DFT results

Formula  Symmetry  System  Method  Remark  Result  measured
ZnY  #166  -  PET-OMAD-S (machine-learned potential)  -  Debye temperature ΘD from the average sound velocity 193.7 K  ZnY (Pm-3m): Debye temperature = 307 K (from the elastic constants, on a single crystal)
Mn3ZnN  Pm-3m  -3% biaxial strain in the (001) plane  DFT-PBE  -  total magnetic moment per atom 0.72 μ_B/atom  -
ordered Si0.25Ge0.75  #115  -2% isotropic strain within the (001) plane  DFT-HSE06  -  calculated band gap Eg 0.83 eV  -
Hf2ThO6  #162  -  DFT-r2SCAN  -  highest zone-center phonon frequency of the computed cell 706.9 cm-1  -
MnLa2Ba2O6  #139  -  vdW-DF-C09  -  highest spin magnetic moment among all atomic sites 3.399 μB  -
In2CuAg5  #25  [100]–[001] shear strain: +1.8%  DFT-PBE  -  DOS near EF (about ±0.2 eV) 0.335 states/eV per atom; elastic strain energy 0.517 meV per atom; shearing stress 0.474 GPa  -
ordered Zr0.5Ti0.5N  #187  -  DFT-PBE  doubtful: it includes the strain energy of another functional's geometry  formation energy from the elements -1.62 eV/atom  -
magnesium monosulfide  #186  -  DFT (LDA)  -  volume 21.9 Å3/atom  MgS (Fm-3m): volume = 17.61 Å³/atom (diffraction)
In4NPAs2  #1  Cm configuration, 54% heteroatomic pairs  DFT-r2SCAN  -  energy difference ΔE with respect to the Cm arrangement having 46% dissimilar-atom pairs -18.96 meV per atom  -
Br2Cl3F3  Cm  +1.5% biaxial strain in the (001) plane  DFT (LDA)  doubtful: it relaxed to a cell whose proportions differ from the given one's by over 8%  mh* (harmonic average over directions) 1.899 m_e; elastic strain energy 0.495 meV per atom; mean biaxial stress (tension positive) 0.238 GPa  -
ordered KTa0.5Nb0.5O3  #123  uniaxial strain ε = +4.5% along [100]  r2SCAN+SOC  without LO-TO splitting  top zone-centre optical mode 844 cm-1  -
copper monoiodide  #156  +2% biaxial strain in (0001), no Poisson relaxation  r2SCAN+D3(BJ)  -  effective mass of electrons 0.24 m_e  unstrained CuI (F-43m): electron mass = 0.33 m_e (from emission band temperature shift, exciton-electron collision emission)
NbNaN2  #166  uniaxial strain ε = +2% along [1-100]  RPBE  -  calculated direct gap Eg,dir 1.175 eV  -
FeCdBO4  #62  -  DFT-r2SCAN  -  total magnetic moment per atom 0.00 μ_B/atom  -
Ta2VN3  P-6  -  DFT-PBE  -  DOS near EF (about ±0.2 eV) 0.185 states/eV per atom  -
PdMnRbF5  #74  -  PBE+U  -  total magnetic moment per atom 0.00 μ_B/atom  -
ZrS2  -  sheet, +0.75% uniaxial strain along a shortest lattice vector  DFT-HSE06  -  calculated band gap Eg 1.86 eV  -
ordered Al0.5Ga0.5N  #123  uniaxial strain ε = +0.5% along [110]  PBE+D3  -  elastic strain energy 0.196 meV per atom; axial stress under uniaxial loading (tensile positive) 1.372 GPa  -
dibarium silicide  #62  -  revPBE+D3(BJ)  doubtful: it includes the strain energy of another functional's geometry  formation energy from the elements -0.33 eV/atom  formation enthalpy = -107 kJ/mol (powder, Knudsen effusion vapour pressures)
ordered Mg0.5Cd0.5Te  #160  +0.75% isotropic strain within the (0001) plane  DFT-PBEsol  -  min. optical phonon freq. at Γ (imag. as negative) 33.46 cm-1  -
lead(II) zirconate  #38  uniaxial strain ε = -2% along [010]  DFT-PBE  -  effective mass of electrons 0.36 m_e  -
Zn2CdO3  #8  -  RPBE  -  mh* (harmonic average over directions) 0.284 m_e  -
GaBa2SbO6  #123  -  MACE-MPA-0 (machine-learned potential)  -  volume 13.9 Å3/atom  -
B2 RhTi  -  -  PBEsol+SOC  -  DOS near EF (about ±0.2 eV) 1.405 states/eV per atom; mean carrier speed at the Fermi energy 3.427 10⁵ m/s  -